First-principles data

orthorhombic As4 Sr3 (Fdd2), lattice fixed to that of Sr3P4 | PBEsol | hole eff. mass (directional harmonic avg.) 0.717 m₀
monoclinic SiO2 (silicon dioxide) (C2/c), ε_[010] = -4.5%, uniaxial | PBEsol+D3(BJ) (remark: doubtful) | hole eff. mass (directional harmonic avg.) 3.346 m₀
trigonal Al1 As1 Ga2 P2 (P3m1), biaxial ε∥ = -2.4%, (0001) plane | PBEsol | hole eff. mass (directional harmonic avg.) 0.220 m₀
cubic cesium lead tribromide | LDA | hole eff. mass (directional harmonic avg.) 0.107 m₀ [experimental value: CsPbBr3 (Pnma): hole mass 0.24 m_e (single crystal, angle-resolved photoelectron spectroscopy)]
wurtzite magnesium telluride, biaxially strained by +3% in the (10-10) plane, cell otherwise fixed | r2SCAN+SOC | hole eff. mass (directional harmonic avg.) 0.482 m₀
monoclinic In2O3 (indium(III) oxide) (C2/m), biaxially strained by +2% in the (100) plane, cell otherwise fixed | PBEsol (remark: doubtful) | hole eff. mass (directional harmonic avg.) 2.385 m₀
tetragonal Ge1 Mg1 O2 (P4/nmm) | rev-vdW-DF2 (remark: doubtful) | hole eff. mass (directional harmonic avg.) 1.366 m₀
NaBS2 (Pmc21) | rev-vdW-DF2 (remark: doubtful) | hole eff. mass (directional harmonic avg.) 0.661 m₀
hexagonal SiC (silicon carbide) (P63/mmc) | GLLB-SC | hole eff. mass (directional harmonic avg.) 0.732 m₀ [experimental value: SiC (6H, P63mc): hole mass 1 m_e (single overall value)]
SnWO5 (Cc), at 4 GPa | PBEsol (remark: doubtful) | hole eff. mass (directional harmonic avg.) 5.605 m₀
paraelectric lithium tantalate, P = 4 GPa | PBE (remark: doubtful) | hole eff. mass (directional harmonic avg.) 0.774 m₀
trigonal Ge3 N8 Si3 (P31c), biaxial ε∥ = +1%, (0001) plane | PBEsol | hole eff. mass (directional harmonic avg.) 1.340 m₀ | E_strain 2.792 meV/atom | average in-plane stress (tensile positive) 4.068 GPa
tetragonal Cl2 Cs2 F4 Si1 (I4/mmm), biaxially strained by +1% in the (110) plane, cell otherwise fixed | PBEsol | hole eff. mass (directional harmonic avg.) 2.281 m₀ | E_strain -0.119 meV/atom | average in-plane stress (tensile positive) 0.248 GPa
tetragonal YNbO4 (yttrium niobate) (P4/nbm) | PBEsol (remark: doubtful) | hole eff. mass (directional harmonic avg.) 2.336 m₀
trigonal Ge1 O4 Si1 (P321), biaxial ε∥ = -1%, (0001) plane | r2SCAN (remark: doubtful) | hole eff. mass (directional harmonic avg.) 2.171 m₀
rhombohedral Al3 Ga1 O6 (R3) | r2SCAN | hole eff. mass (directional harmonic avg.) 1.791 m₀
SnGe3Se4 (Pm) | rSCAN | hole eff. mass (directional harmonic avg.) 0.350 m₀
hexagonal La2O3 (P-3m1) | revTPSS (remark: doubtful) | hole eff. mass (directional harmonic avg.) 1.897 m₀
LaB2O4Cl (P-1), at 8 GPa | LDA (remark: doubtful) | hole eff. mass (directional harmonic avg.) 1.897 m₀
tetragonal Au1 K1 O8 Re2 (I-4) | revPBE | hole eff. mass (directional harmonic avg.) 4.164 m₀
orthorhombic Al4 As4 In1 Sb1 (Imm2), ε_[100] = -1.2%, uniaxial | LDA | hole eff. mass (directional harmonic avg.) 0.179 m₀ | E_strain 1.088 meV/atom | tension-positive uniaxial stress -1.168 GPa
monoclinic Lu1 O7 Si2 Y1 (C2/c) | PBEsol | hole eff. mass (directional harmonic avg.) 2.582 m₀
Sr2TiSnO6 (Fm-3m), +2% biaxial strain in the (001) plane | PBE (remark: doubtful) | hole eff. mass (directional harmonic avg.) 1.162 m₀
orthorhombic Ge1 Hf3 O8 (Cmmm), P = 3 GPa | PBEsol (remark: doubtful) | hole eff. mass (directional harmonic avg.) 0.860 m₀